With r2SCAN+rVV10, we obtain for the (111) surface of rock-salt GaTe [Fm-3m] an E_surf of 0.39 J/m^2.
With r2SCAN, against HSE06's band edges, we obtain for Ir substituting for Ge in pyrochlore yttrium pyrogermanate [Fd-3m, No. 227] a donor ionization energy of 2.84 eV, an acceptor level position above E_v of 3.24 eV and a deepest defect level measured from the nearest band edge of 2.35 eV.
Calculations on PbB2Se4 [I422] with r2SCAN yield a modulus of rigidity of 24 GPa and a Young's modulus E of 61 GPa.
With r2SCAN+rVV10, we obtain for GaZn2LiSe4 [I-42m, No. 121] an enthalpy of formation of -0.93 eV atom⁻¹.
Calculations on Li2BeSiO4 [Pc] with HSE06 yield a theoretical E_g of 8.04 eV.
With r2SCAN+rVV10, we obtain for PdTe4 [Pmna, No. 53] a modulus of rigidity of 11 GPa and a Young's modulus E of 31 GPa.
With r2SCAN, we obtain for InSc4N3 [P6_3/mmc, No. 194] an enthalpy of formation of -1.78 eV atom⁻¹.
Calculations on ordered Hg0.2Cd0.8S [R3m, No. 160] with the RPA on formation and cohesion (on r2SCAN's orbitals) yield a formation energy from exact exchange plus RPA correlation (EXX+RPA) of -0.66 eV atom⁻¹ and an E_coh (RPA) of 2.47 eV atom⁻¹.
Calculations on Sn4Mg3La2 [Cmce, No. 64] with r2SCAN yield a modulus of rigidity of 28 GPa and a Young's modulus E of 72 GPa.
With r2SCAN, we obtain for AlB2-type chromium diboride an incompressibility of 227 GPa. As measured, it has a bulk modulus of 228 GPa.
With DD-r2SCANH with spin-orbit coupling, we obtain for Ag2TeO4 [C2/c] a theoretical E_g of 1.68 eV.
Calculations on the (10-10) surface of HfN [P63/mmc] with the study of adsorption in HSE06 (starting from r2SCAN's structures) yield a hybrid-DFT (HSE06) adsorption energy for *O of -2.523 eV.
With HSE06, we obtain for Sr4ZrN4 [P-1] a theoretical minimum vertical gap between the valence and conduction bands of 1.92 eV.
Calculations on Hf2B3 [R-3m, No. 166] with r2SCAN+rVV10 yield a modulus of rigidity of 168 GPa and a Young's modulus E of 402 GPa.
Calculations on scheelite zirconium germanate with a search for hops corrected in HSE06 (with a learned potential, which alone relaxed some or all structures) yield a HSE06 3D percolation barrier for interstitial H migration of 0.548 eV.
Calculations on Ru2CaBa3O9 [P6_3/mmc, No. 194] with r2SCAN yield a net spin moment of 0.00 μB per atom.
With derived from HSE06, and from the study of doping limits (r2SCAN, against HSE06's band edges), we obtain for Sn2Ca6NF [Fm-3m, No. 225] an energy difference between the n-type and p-type doping limits of 1.52 eV.
Calculations on interstitial F in Al5Ge [Cmmm] with PBEsol (remark: sensitive to the k-mesh) yield a binding energy of an extra fluorine atom to the host lattice of 2.63 eV.
With r2SCAN, we obtain for Al5Cu3Sr [Cmcm, No. 63] an average vacancy-set energy of 1.21 eV.
Calculations on Ni4ScH4 [I4/m, No. 87] with r2SCAN yield a cell volume per atom of 7.6 A^3/atom.
With HSE06, we obtain for stannite SnHgCu2S4 a cell volume per atom of 21.6 A^3/atom.
Calculations on V4Ge2C [P-62m, No. 189] with r2SCAN yield a ρ of 6.69 g/cm3, an energy above the lowest-energy combination of other phases of 112 meV per atom, a cohesion energy of 5.27 eV atom⁻¹ and a density of states at the Fermi energy of 0.45 per eV per atom.
With r2SCAN, we obtain for the (114) surface of Mo5GeB2 [I4/mcm] an E_surf of 2.66 J/m^2.
Calculations on a neutral O-site vacancy in MnDy2BaO5 [Pnma, No. 62] (O-rich) with r2SCAN+U yield a formation enthalpy of 6.37 eV.